Calculated properties

Q: What does DD-RSH-CAM give for LiH (Fm-3m)?
A: The theoretical bandgap energy is 5.09 eV.

Q: What does DD-r2SCANH with spin-orbit coupling give for Ca5Na2I12 (C2/m, #12)?
A: The theoretical bandgap energy is 5.73 eV.

Q: What does DFT-HSE06 give for CdBrCl (R3m, #160)?
A: The theoretical bandgap energy is 4.20 eV.

Task: estimate the rev-vdW-DF2 result for infinite-layer CuCaO2.
Answer: theoretical bandgap energy 0.00 eV
Experiment gives it a band gap of 1.5 eV.

Q: What does DFT-r2SCAN give for MgCaLi (Cmcm, #63)?
A: The theoretical bandgap energy is 0.00 eV.

Task: estimate the G0W0 with spin-orbit coupling result for Ra2P2S6 (P-1).
Answer: theoretical bandgap energy 4.49 eV

Q: What does GW (G₀W₀@r2SCAN) give for Y4N2S3 (C2/m)?
A: The theoretical bandgap energy is 2.65 eV.

Task: estimate the DFT-r2SCAN result for Hf2BiKO6 (R3, #146).
Answer: theoretical bandgap energy 3.99 eV

Q: What does DFT-HSE06 give for Ti2NaKO5 (Cm, #8)?
A: The theoretical bandgap energy is 5.11 eV.

Task: estimate the DFT-HSE06 result for TiNa2O3 (C2/c, #15).
Answer: theoretical bandgap energy 5.06 eV

Task: estimate the DFT-HSE06 result for CrCsH3 (I4/mcm, #140).
Answer: theoretical bandgap energy 3.30 eV

Task: estimate the r2SCAN+rVV10 result for In2Ba7SbN2 (Cmmm, #65).
Answer: theoretical bandgap energy 0.00 eV

Task: estimate the PBE0 result for Ta2CaO6 (P-31m, #162).
Answer: theoretical bandgap energy 6.68 eV
As measured, Ta2CaO6 (phase not stated) has a band gap of 4.0 eV.

Q: What does DFT-r2SCAN give for PaO2Br (Cmcm, #63)?
A: The theoretical bandgap energy is 2.66 eV.

Q: What does DFT-HSE06 give for BiBa3N (Pm-3m, #221)?
A: The theoretical bandgap energy is 0.51 eV.

Task: estimate the HSE06+D3 result for GaAgBr4 (P-42c, #112).
Answer: theoretical bandgap energy 3.92 eV

Q: What does DFT-r2SCAN give for PtPd2Mg2Na (P-3m1, #164)?
A: The theoretical bandgap energy is 0.00 eV.

Q: What does DFT-HSE06 give for NaSbF6 (R-3)?
A: The theoretical bandgap energy is 7.79 eV.

Q: What does DFT-HSE06 give for Li2GeO3 (Cmc21, #36)?
A: The theoretical bandgap energy is 5.67 eV.
Experimentally, Li2GeO3 (Cmc21) has an optical gap of 6.0 eV.

Task: estimate the DFT-HSE06 result for Li3ClF6 (Cmmm, #65).
Answer: theoretical bandgap energy 3.68 eV

Q: What does DFT-HSE06 give for CdCs2P2O7 (Pnma, #62)?
A: The theoretical bandgap energy is 5.32 eV.

Q: What does DFT-HSE06 give for LuNa3F6 (Cm, #8)?
A: The theoretical bandgap energy is 8.55 eV.

Task: estimate the GW (G₀W₀@r2SCAN) result for KNa4H4F (I4/m) (start: r²SCAN).
Answer: theoretical bandgap energy 6.97 eV

Q: What does DFT-HSE06 give for MgKCl3 (P4/mbm, #127)?
A: The theoretical bandgap energy is 6.01 eV.

Task: estimate the DFT-r2SCAN result for YP2O6F (C2/m, #12).
Answer: theoretical bandgap energy 6.25 eV

Task: estimate the DFT-HSE06 result for rock salt AlN.
Answer: theoretical bandgap energy 6.08 eV
In experiments on AlN (phase not stated), the band gap is 6.09 eV (10 K, strain-free).

Task: estimate the DFT-r2SCAN result for ReTlO4 (Pnma, #62).
Answer: theoretical bandgap energy 3.95 eV

Task: estimate the DFT-HSE06 result for Ga3Cu3Se4S2 (C222, #21).
Answer: theoretical bandgap energy 1.54 eV

Task: estimate the DFT-r2SCAN result for TiNaF5 (C2/c, #15).
Answer: theoretical bandgap energy 4.66 eV

Task: estimate the DFT-HSE06 result for wolframite InTaO4 (P2/c).
Answer: theoretical bandgap energy 5.25 eV

Task: estimate the DFT-PBEsol result for ThCaB4C4 (P4/m, #83).
Answer: theoretical bandgap energy 0.00 eV

Q: What does DFT-r2SCAN give for KGeSiH (Pmn21, #31)?
A: The theoretical bandgap energy is 1.34 eV.